Simulation summary

Task: estimate the DFT (LDA) result for ZnPtAgMg (space group F4̄3m).
Answer: volume per atom 14.8 A^3/atom

Task: estimate the r²SCAN+D3(BJ) result for ZrPt2S3Se3 (space group Cm).
Answer: volume per atom 21.4 A^3/atom

Q: What does HISS+SOC give for Hg₃SeTe₂ (space group I4̄m2) (-2.25% uniaxial deformation along [100])?
A: The volume per atom is 32.0 A^3/atom.

Task: estimate the PET-OMAD-S (machine-learned potential) result for ZrLu₂N₃ (space group P3̄m1).
Answer: volume per atom 12.3 A^3/atom

Task: estimate the GFN1-xTB (tight binding) result for Ga₆InP₇ (space group Imm2).
Answer: volume per atom 22.8 A^3/atom

Q: What does rev-vdW-DF2 give for In2SeS (space group Cm) (+1% uniaxial strain along [010])?
A: The volume per atom is 25.6 A^3/atom.

Task: estimate the DFT-PBEsol result for BiLi₅F₈ (space group C2/m) (remark: doubtful: it relaxed to a cell whose proportions differ from the given one's by over 8%).
Answer: volume per atom 11.4 A^3/atom

Q: What does DFT-HSE06 give for VWN (space group P3m1)?
A: The volume per atom is 11.2 A^3/atom.

Task: estimate the SCAN+rVV10 result for AlGa₃N₃P (space group P3m1).
Answer: volume per atom 13.2 A^3/atom

Q: What does DFT-PBEsol give for Cu3AsSe4 (space group I-42m) (+0.8% uniaxial strain along [001])?
A: The volume per atom is 21.0 A^3/atom.

Q: What does r²SCAN+SOC give for AuMoTa₂ (space group Fm3̄m)?
A: The volume per atom is 17.1 A^3/atom.

Q: What does DFT-r2SCAN give for rock-salt NbC?
A: The volume per atom is 11.2 A^3/atom.
Measurements on it find a volume of 11.16 Å³/atom (diffraction).

Task: estimate the DFT-r2SCAN result for In₆P₃AsSb₂ (space group P3m1).
Answer: volume per atom 29.2 A^3/atom

Q: What does DFT-r2SCAN give for Nb3CrC4 (space group Pm-3m) (-1% biaxial strain in the (001) plane)?
A: The volume per atom is 10.7 A^3/atom.

Task: estimate the r²SCAN+D3(BJ)-ATM result for AlZrB₄ (space group Pmmm) (superlattice with a 1 + 1 repeat).
Answer: volume per atom 9.3 A^3/atom

Q: What does vdW-DF-cx give for TlMgCl₃ (space group Pm3̄m)?
A: The volume per atom is 24.8 A^3/atom.

Task: estimate the HSE12s result for Ta2NbAsSb2 (space group Amm2).
Answer: volume per atom 19.6 A^3/atom

Task: estimate the SevenNet-0 (machine-learned potential) result for MgHfN2 (space group P3m1).
Answer: volume per atom 12.5 A^3/atom

Task: estimate the DFT-HSE06 result for InCuAg (space group I4mm) (-4.5% biaxial strain parallel to (100)).
Answer: volume per atom 17.0 A^3/atom

Q: What does rSCAN give for zinc-blende AlP (space group F-43m) (-1% uniaxial strain along [110])?
A: The volume per atom is 20.4 A^3/atom.

Task: estimate the PBEsol+D3(BJ) result for chalcopyrite CuGaTe2 (space group I-42d).
Answer: volume per atom 26.6 A^3/atom

Task: estimate the DFT-PBEsol result for BeAl2SiAs4 (space group I-42m).
Answer: volume per atom 20.8 A^3/atom

Q: What does AM05 give for Ag₄PtNb (space group F4̄3m)?
A: The volume per atom is 16.6 A^3/atom.

Q: What does LDA+U give for Cd₄S₂SeTe (space group R3m)?
A: The volume per atom is 27.0 A^3/atom.